First-principles data

Calculations on Ge3Si2C (I-4m2, no. 119) with DFT (r2SCAN) yield a formation energy of 0.38 eV/atom.

Calculations on ordered Mg0.5Cd0.25Zn0.25O (Cm, no. 8) with DFT (r2SCAN) yield a formation energy of -2.10 eV/atom.

Calculations on Zr2Ga (P6_3/mmc, no. 194) with r2SCAN+rVV10 yield a formation energy of -0.52 eV/atom. In experiments on Zr2Ga (I4/mcm), the formation enthalpy is -160 kJ/mol (give or take 0.022, by direct synthesis calorimetry).

With vdW-DF2, we obtain for ordered Ta1.5Nb0.5V3Si3 (Amm2, no. 38) a formation energy of -0.34 eV/atom.

Calculations on ordered Ba0.5Sr0.5ZnSn (P-3m1, no. 164) with DFT (PBEsol) yield a formation energy of -0.55 eV/atom.

Calculations on an atomically thin sheet of VSn2Se6 (C2/m, no. 12) (layer number N = 1) with BEEF-vdW (remark: doubtful: it includes the strain energy of another functional's geometry) yield a formation energy of -0.31 eV/atom.

With WC, we obtain for Ca2Pd4AgSb3 (P-4m2, no. 115) (remark: doubtful: it includes the strain energy of another functional's geometry) a formation energy of -0.67 eV/atom.

Calculations on Ni2AsSe2 (P6_3/mmc, no. 194) with SCAN+rVV10 (remark: doubtful: it includes the strain energy of another functional's geometry) yield a formation energy of -0.35 eV/atom.

Calculations on Rh2O3(II)-type ferric oxide (Pbcn, no. 60) with DFT (r2SCAN) yield a formation energy of -1.48 eV/atom. Measurements on Fe2O3 (R-3c) find a formation enthalpy of -1.708 eV/atom.

With vdW-DF-cx, we obtain for NbRhCuIn (F-43m, no. 216) (remark: doubtful: it includes the strain energy of another functional's geometry) a formation energy of -0.21 eV/atom.

Calculations on Ni2ZnAl2 (P-3m1, no. 164) with DFT (r2SCAN) yield a formation energy of -0.45 eV/atom.

Calculations on LiAgHgBr4 (I-4, no. 82) with DFT (PBEsol) yield a formation energy of -0.83 eV/atom.

With r2SCAN+rVV10, we obtain for Zr5FeZn4 (P4/mmm, no. 123) a formation energy of -0.28 eV/atom.

With DFT (r2SCAN), we obtain for Rb2Al3 (I4/mmm, no. 139) a formation energy of -0.01 eV/atom.

With DFT (r2SCAN), we obtain for ordered Sn0.5Ge0.5 (C2/m, no. 12) a formation energy of 0.25 eV/atom.

Calculations on BaZnAl3 (I-4m2, no. 119) with r2SCAN+SOC (remark: doubtful: it includes the strain energy of another functional's geometry) yield a formation energy of -0.26 eV/atom.